DFT results

crystal  symmetry  theory  remark  atomic volume [Å³/atom]  experimental value
MgZn6Ga2  Immm  DFT-PBEsol  -  16  -
TiCaO₃  R3̄  r²SCAN+rVV10  -  12  TiCaO3 (Pnma): volume 11.18 Å³/atom (diffraction)
SrAsF  Cmcm  DFT-PBEsol  doubtful: it relaxed to a cell whose proportions differ from the given one's by over 8%  20  -
FeCuIr4Al8  Pmmm  DFT-r2SCAN  -  14  -
Zn₂RhBa  R3m  DFT-PBEsol  -  23  -
AlRbS₂  C2/c  DFT (LDA)  -  26  -
Sr₄Sb₂O  I4mm  DFT-r2SCAN  -  31  -
Ag₆TiZr₂Hf₃  Cmm2  DFT-r2SCAN  -  19  -
LiTiSi2O6  C2/c  r²SCAN+D3(BJ)  -  10  -
Al₅Ni₄Ru  P4/mmm  DFT-PBEsol  -  12  -
Sc2Cu6Ge  C2/m  DFT-r2SCAN  -  14  -
RuScC₂  P4/nmm  SevenNet-0 (machine-learned potential)  -  12  -
α-FeSi₂  -  DFT-PBEsol  -  12  volume 12.47 Å³/atom (diffraction)
CoWTi₂  Cmmm  DFT-r2SCAN  -  15  -
BiCd₂Sr₄Sb₃  Cm  DFT-PBEsol  -  33  -
Zr₂Hf₃N₄  C2/m  DFT-r2SCAN  -  13  -